Calculated properties

AFQMC, under hydrostatic pressure run on barium magnesium tetrafluoride (Cmc21), structure from r2SCAN relaxation (remark: in a supercell of 12 atoms, carried to the infinite crystal by the RPA) finished: bulk modulus B0 = 57 GPa; vs experiment: bulk modulus 60.65 GPa (orthorhombic, 293 K, adiabatic, Hill average of measured single-crystal constants, ultrasonic pulse)
revPBE+D3 run on Ca3Fe2Si3O12 (Ia-3d) finished: bulk modulus B0 = 140 GPa; vs experiment: bulk modulus 157 GPa (andradite garnet, adiabatic)
PBE run on 1T-TiSe2 (P-3m1) finished: bulk modulus B0 = 15 GPa
HSEsol run on lanthanum calcium oxoborate (Cm) finished: bulk modulus B0 = 106 GPa
PBE, Reuss's bound, as under hydrostatic pressure run on huntite-type gadolinium ferroborate finished: bulk modulus B0 = 148 GPa
r2SCAN run on rhombohedral tetraboron carbide finished: bulk modulus B0 = 234 GPa; vs experiment: bulk modulus 243 GPa (rhombohedral boron carbide, single crystal, single-crystal synchrotron XRD in diamond anvil cell to 74 GPa)
optB86b-vdW run on halite (common salt) finished: bulk modulus B0 = 27 GPa; vs experiment: bulk modulus 25 GPa (rocksalt, adiabatic)
HSE06+D3 run on orthorhombic europium manganite finished: bulk modulus B0 = 171 GPa; vs experiment: bulk modulus 170 GPa (orthorhombic perovskite, 300 K, synchrotron powder XRD in diamond anvil cell)
r2SCAN+rVV10 run on YCu2 (Imma) finished: bulk modulus B0 = 92 GPa
LDA run on Nb4AlC3 (P63/mmc) finished: bulk modulus B0 = 239 GPa
HSEsol run on lead bromide fluoride (P4/nmm) finished: bulk modulus B0 = 46 GPa
r2SCAN0, Reuss's bound, as under hydrostatic pressure run on CrOCl (Pmmn) finished: bulk modulus B0 = 14 GPa; vs experiment: bulk modulus 29 GPa (orthorhombic FeOCl-type layered ambient phase, single crystal, single-crystal x-ray diffraction in diamond anvil cell)
PBE run on ZnTe (F-43m) finished: bulk modulus B0 = 43 GPa; vs experiment: bulk modulus 51 GPa (cubic ZnS type, mean cation polyhedral modulus, equals crystal's by symmetry)
rVV10, Reuss's bound, as under hydrostatic pressure run on lithium azide (C2/m) finished: bulk modulus B0 = 37 GPa; vs experiment: bulk modulus 19.1 GPa (equation of state)
PBEsol run on monoclinic Cu2GeS3 (Cc) finished: bulk modulus B0 = 86 GPa
revPBE, Reuss's bound, as under hydrostatic pressure run on rhenium tetraboride (P63/mmc) finished: bulk modulus B0 = 293 GPa